Computed values

Task: estimate the HSE06 result for silicon incorporated on the germanium sublattice in copper germanium sulfide (space group Cmc2_1, No. 36) (1 of 6 replaced).
Answer: calculated widest band gap in the vicinity of the Fermi level 1.776 eV and calculated highest occupied to lowest unoccupied eigenvalue gap 1.776 eV
As measured, undoped Cu2GeS3 (Cc) has a band gap of 1.59 eV (exciton photoluminescence).

Task: estimate the rev-vdW-DF2 result for a neutral Ge vacancy (4-fold site) in Sr2Au4Ge3As (space group P-4m2) (30-atom cell, from the pure elements) (remark: doubtful: it includes the strain energy of another functional's geometry).
Answer: energy of formation 0.3 eV

Task: estimate the rVV10 result for a 2D slab of Sr2SeBr2 (space group R-3m, No. 166) (layer count 3).
Answer: cleavage energy 0.2 J/m2

Task: estimate the HSE06+D3 result for GaInSTe (space group R3m, No. 160).
Answer: average electron effective mass 0.16 m_0

Task: estimate the SCAN result for hafnium incorporated on the scandium sublattice in Mn4TiSc (space group F-43m, No. 216) (1 of 4 replaced) (remark: doubtful: it includes the strain energy of another functional's geometry).
Answer: substitution energy E_sub -0.6 eV

Task: estimate the HSE06 result for AuRbSe (space group Cmcm, No. 63).
Answer: calculated widest band gap in the vicinity of the Fermi level 2.648 eV and calculated highest occupied to lowest unoccupied eigenvalue gap 2.648 eV

Q: What does HSE06 give for a neutral Zn vacancy (4-fold site) in Sr2Zn3Ga5 (space group P-4m2) (30-atom cell, from the pure elements) (remark: doubtful: it includes the strain energy of another functional's geometry)?
A: The energy of formation is 0.9 eV.

Task: estimate the PET-MAD-S 1.6+D3(BJ) (machine-learned potential) result for the (001) surface of OsAl2 (space group I4/mmm) (4.1 Å film).
Answer: surface energy γ 2.2 J/m2

Q: What does PBEsol+D4 give for the rock-salt americium phosphide(110) surface (film thickness 10.0 Å)?
A: The workfunction is 3.3 eV.

Q: What does r2SCAN give for GaTa4B (space group P4/mcc, No. 124)?
A: The DOS near EF (about ±0.4 eV) is 0.452 states/eV per atom.

Task: estimate the r2SCAN result for chlorine incorporated on the oxygen sublattice (site 6 of 6) in V3BaO8 (space group P2_1/m, No. 11) (with 6.25% chlorine).
Answer: net magnetic moment of the simulation cell (spin only) 3 μB and largest single-site spin moment (m_max) 0.763 μB

Task: estimate the rev-vdW-DF2 result for the AlCu4WTi2(001) surface (space group P2_1/m, No. 11) (film thickness 11.3 Å) (remark: doubtful: it includes the strain energy of another functional's geometry).
Answer: surface energy γ 2.2 J/m2

Q: What does PBEsol give for titanium incorporated on the zirconium sublattice in InMn4Zr (space group F-43m, No. 216) (1 of 4 replaced)?
A: The a-axis length is 6.837 Å, the average distance from the impurity site to the 16 nearest atoms is 2.829 Å and the relative variation of the volume per atom is -1.477 %.

Q: What does rev-vdW-DF2 give for Ir substituting for Sb (5-fold site) in Sb2AsS2 (space group C2/m) (1 in 12)?
A: The calculated widest band gap in the vicinity of the Fermi level is 0.276 eV and the calculated highest occupied to lowest unoccupied eigenvalue gap is 0.276 eV.

Task: estimate the EAM (force field) result for Cu4Pt3Co (space group P-1, No. 2).
Answer: average volume per atom 12 Å3/atom

Q: What does SCAN+rVV10 give for SnGe2SiTe2S6 (space group P1) (remark: doubtful: it includes the strain energy of another functional's geometry)?
A: The formation energy referenced to the P-4 phases of SnGe2SiTe8 and SnGe2SiS8 is 19.91 meV/atom.